Computed values

With DFT-r2SCAN, we obtain for Mo substituting for Ta in Ta2RhC (R-3m) (1 in 14) a unit-cell parameter a of 3.060 Å, a cell parameter along the c axis of 20.35 Å, a mean distance between the dopant and its 3 nearest neighbours of 2.113 Å and a relative change in mean atomic volume of -0.431 %. With DFT-r2SCAN, we obtain for Pt replacing Cu (PtCu) in stannite Cu2HgSiTe4 (I-42m, tetragonal) (1 in 8) a unit-cell parameter a of 6.140 Å, a cell parameter along the c axis of 11.94 Å, a mean distance between the dopant and its 4 nearest neighbours of 2.603 Å and a relative change in mean atomic volume of 0.408 %. With DFT-r2SCAN, we obtain for Au replacing Sb (AuSb) in enargite-type Cu3SbS4 (1 in 4) a unit-cell parameter a of 7.524 Å, a b-axis lattice constant of 6.496 Å, a cell parameter along the c axis of 6.257 Å, a mean distance between the dopant and its 4 nearest neighbours of 2.418 Å and a relative change in mean atomic volume of -1.232 %. With r²SCAN+D3(BJ), we obtain for TiMoS4 (Cm) a unit-cell parameter a of 12.10 Å, a b-axis lattice constant of 3.242 Å, a cell parameter along the c axis of 11.30 Å, a theoretical density of 4.128 g/cm3, an avg. NN distance rNN of 2.401 Å and a cell angle beta (conventional cell) of 99.04 °. Calculations on Ir2Rh (P4/mmm, tetragonal) with DFT-r2SCAN yield a unit-cell parameter a of 2.707 Å and a cell parameter along the c axis of 11.49 Å. Calculations on As replacing Se (AsSe) in CaCu2Sb2O4Se2 (P-1, triclinic) (1 in 8) with r²SCAN+D3(BJ) yield a unit-cell parameter a of 3.723 Å, a b-axis lattice constant of 3.723 Å, a cell parameter along the c axis of 13.06 Å, a mean distance between the dopant and its 4 nearest neighbours of 2.400 Å and a relative change in mean atomic volume of -0.026 %. Calculations on triclinic NbS3 with r²SCAN+rVV10 yield a unit-cell parameter a of 4.995 Å, a b-axis lattice constant of 6.755 Å and a cell parameter along the c axis of 9.184 Å. Experiment gives it a = 4.963, b = 6.73, c = 9.144 Å (single crystal, single-crystal X-ray diffraction, on the paper's own axes). With DFT-r2SCAN, we obtain for Mo substituting for V in Hf2Nb2VC5 (R3m) (1 in 4) a unit-cell parameter a of 3.186 Å, a cell parameter along the c axis of 38.69 Å, a mean distance between the dopant and its 6 nearest neighbours of 2.205 Å and a relative change in mean atomic volume of 0.668 %. With DFT-r2SCAN, we obtain for Cd replacing In (CdIn) in Ba3InSe4Cl (I4/mcm, tetragonal) (1 in 4) a unit-cell parameter a of 8.594 Å, a cell parameter along the c axis of 15.24 Å, a mean distance between the dopant and its 4 nearest neighbours of 2.594 Å and a relative change in mean atomic volume of -0.066 %. With DFT-r2SCAN, we obtain for BaO2F (R3m) a unit-cell parameter a of 4.768 Å and a cell parameter along the c axis of 9.460 Å. Calculations on Mg6CoSn2 (P-62m, hexagonal) with DFT-PBEsol yield a unit-cell parameter a of 8.020 Å and a cell parameter along the c axis of 3.295 Å. Calculations on Ta2Ru3Al (P4/mmm, tetragonal) with DFT-r2SCAN yield a unit-cell parameter a of 3.114 Å, a cell parameter along the c axis of 9.231 Å, a theoretical density of 12.84 g/cm3, an avg. NN distance rNN of 2.675 Å and a shortest interatomic contact of 2.655 Å. Calculations on SrAl2Te4 (Cccm) with DFT-r2SCAN yield a unit-cell parameter a of 6.758 Å, a b-axis lattice constant of 11.86 Å and a cell parameter along the c axis of 11.89 Å. Calculations on Ag3CuAl3 (I4mm) with DFT-r2SCAN yield a unit-cell parameter a of 2.976 Å, a cell parameter along the c axis of 24.43 Å, a theoretical density of 7.185 g/cm3, an avg. NN distance rNN of 2.692 Å and a shortest interatomic contact of 2.489 Å. Calculations on Nb4Mo3Ru (Pmmm) with DFT-r2SCAN yield a unit-cell parameter a of 3.197 Å, a b-axis lattice constant of 4.543 Å, a cell parameter along the c axis of 9.067 Å, a theoretical density of 9.588 g/cm3, an avg. NN distance rNN of 2.760 Å and an average distance from Ru to its 8 nearest neighbors of 2.771 Å. Calculations on Ta3NbV2C3 (Cm, monoclinic) with DFT-r2SCAN yield a unit-cell parameter a of 10.93 Å, a b-axis lattice constant of 3.060 Å and a cell parameter along the c axis of 7.181 Å. With DFT-PBEsol, we obtain for ZnTiF6 (R-3) a unit-cell parameter a of 5.321 Å, a cell parameter along the c axis of 13.45 Å, a theoretical density of 3.433 g/cm3, an avg. NN distance rNN of 1.888 Å and a shortest interatomic contact of 1.869 Å. With DFT-r2SCAN, we obtain for Br replacing O (BrO) in rutile-type RuO2 (1 in 16) a unit-cell parameter a of 4.589 Å, a cell parameter along the c axis of 3.143 Å, a mean distance between the dopant and its 3 nearest neighbours of 2.298 Å and a relative change in mean atomic volume of 5.690 %. With DFT-r2SCAN, we obtain for Fe replacing Cu (FeCu) in ZrCuGa (Pnma, orthorhombic) (1 in 8) a unit-cell parameter a of 6.515 Å, a b-axis lattice constant of 4.145 Å, a cell parameter along the c axis of 7.245 Å, a mean distance between the dopant and its 10 nearest neighbours of 2.715 Å and a relative change in mean atomic volume of -0.275 %. Calculations on Rb2CdCl2Br2 (I4/mmm, tetragonal) with DFT-r2SCAN yield a unit-cell parameter a of 5.249 Å and a cell parameter along the c axis of 16.96 Å. With DFT-r2SCAN, we obtain for ordered RbSr0.5Ca0.5As (P-4m2, tetragonal) a unit-cell parameter a of 5.300 Å and a cell parameter along the c axis of 7.980 Å. Calculations on O replacing F (OF) (2-fold site) in PdAgF4 (C2/c, monoclinic) (1 in 16) with DFT-r2SCAN yield a unit-cell parameter a of 7.330 Å, a b-axis lattice constant of 10.96 Å, a cell parameter along the c axis of 5.494 Å, a mean distance between the dopant and its 2 nearest neighbours of 1.935 Å and a relative change in mean atomic volume of 0.030 %. With r²SCAN+D3(BJ), we obtain for P replacing S (PS) (site 1 of 2) in SnPt3S4Se4 (P-3m1, trigonal) (1 in 16) a unit-cell parameter a of 3.670 Å, a cell parameter along the c axis of 21.14 Å, a mean distance between the dopant and its 3 nearest neighbours of 2.404 Å and a relative change in mean atomic volume of -1.623 %. Calculations on YRu2GeC (Cmcm, orthorhombic) with DFT-r2SCAN yield a unit-cell parameter a of 3.866 Å, a b-axis lattice constant of 11.09 Å and a cell parameter along the c axis of 7.256 Å. Calculations on Ti replacing Cr (TiCr) in A15 Cr3Rh (1 in 24) with DFT-PBEsol yield a unit-cell parameter a of 4.589 Å, a mean distance between the dopant and its 14 nearest neighbours of 2.697 Å and a relative change in mean atomic volume of 1.063 %. With DFT-r2SCAN, we obtain for ordered In0.5Ga0.25Al0.25P (I-42m, tetragonal) a unit-cell parameter a of 5.668 Å and a cell parameter along the c axis of 11.40 Å. Calculations on Bi substituting for Ga in V2GaC (P63/mmc) (1 in 8) with DFT-r2SCAN yield a unit-cell parameter a of 2.951 Å, a cell parameter along the c axis of 12.79 Å, a mean distance between the dopant and its 12 nearest neighbours of 2.859 Å and a relative change in mean atomic volume of 2.397 %. Calculations on VIrGa (P-62m) with DFT-r2SCAN yield a unit-cell parameter a of 7.204 Å, a cell parameter along the c axis of 2.796 Å, a theoretical density of 12.40 g/cm3, an avg. NN distance rNN of 2.572 Å and a shortest interatomic contact of 2.537 Å. Calculations on Ge replacing P (GeP) (site 2 of 5) in In4Ga2P5As (Cm, monoclinic) (1 in 15) with DFT-r2SCAN yield a unit-cell parameter a of 13.58 Å, a b-axis lattice constant of 4.067 Å, a cell parameter along the c axis of 11.72 Å, a mean distance between the dopant and its 4 nearest neighbours of 2.534 Å and a relative change in mean atomic volume of 0.672 %. With DFT-r2SCAN, we obtain for Pd9Ni2Au (P4/mmm, tetragonal) a unit-cell parameter a of 3.885 Å and a cell parameter along the c axis of 11.56 Å. With DFT-r2SCAN, we obtain for Ti substituting for Sc in Sc2SbBi (P63/mmc) (1 in 16) a unit-cell parameter a of 4.197 Å, a cell parameter along the c axis of 13.76 Å, a mean distance between the dopant and its 6 nearest neighbours of 2.906 Å and a relative change in mean atomic volume of -1.083 %. With DFT-HSE06, we obtain for K6Na6Pt6SbTe11 (Cm, monoclinic) a unit-cell parameter a of 12.32 Å, a b-axis lattice constant of 11.98 Å and a cell parameter along the c axis of 12.44 Å.